F$_{2}$Pb in Fm-3m; MS2; length of lattice vector a 5.903 Å; vs experimental value: a = 5.954 Å (fluorite or antifluorite type)
chernovite-(Y) (AsO$_{4}$Y); SCAN; cell volume per atom 13.1 Å^3/atom; vs experimental value: volume 12.40 Å³/atom (diffraction)
cristobalite-type BO$_{4}$P, geometry: r2SCAN; HISS; calculated band-gap energy 10.69 eV
Cr$_{2}$MgO$_{4}$ in Fd-3m; vdW-DF-cx; spin moment per Cr atom 2.33 μB; vs experimental value: ordered moment 2.63 μB (for Cr, 4.2 K)
MoI2 in Cmce; r2SCAN+rVV10, corrected for spin-orbit coupling; ΔH$_{f}$ -0.42 eV/atom; vs experimental value: formation enthalpy -105 kJ/mol
antifluorite Mg$_{2}$Pb; optB86b-vdW; ΔH$_{f}$ -0.08 eV/atom; vs experimental value: formation enthalpy -52.72 kJ/mol
orthorhombic Ag2SO4 in Fddd; r2SCAN+D3; cell volume per atom 13.4 Å^3/atom; vs experimental value: volume 13.40 Å³/atom (diffraction)
CsBi3Se5 in Pnma; HSE06; cell volume per atom 33.4 Å^3/atom; vs experimental value: volume 32.86 Å³/atom (293 K, diffraction)
NU in Fm-3m; AM05; length of lattice vector a 4.796 Å; vs experimental value: a = 4.89 Å
tetragonal Br$_{5}$CsPb$_{2}$ in I4/mcm; PBE+D3; cell volume per atom 34.0 Å^3/atom
hexagonal O$_{10}$P$_{4}$; HSE06; calculated lowest direct bandgap 7.94 eV
rutile F$_{2}$Mg in P4$_{2}$/mnm; PBE0; shear modulus (isotropic average) 54.1 GPa; polycrystalline Young's modulus E 138 GPa; polycrystalline Poisson's ratio ν 0.272; C$_{11}$ 139 GPa; C$_{12}$ 88.0 GPa; C$_{13}$ 62.9 GPa; vs experimental value: shear modulus 53.9 GPa, Young's modulus 110 GPa, Poisson's ratio 0.269, C11 140.2 GPa (sellaite, single crystal), C12 90.03 GPa (single crystal, 300 K), C13 64.17 GPa (single crystal, 300 K)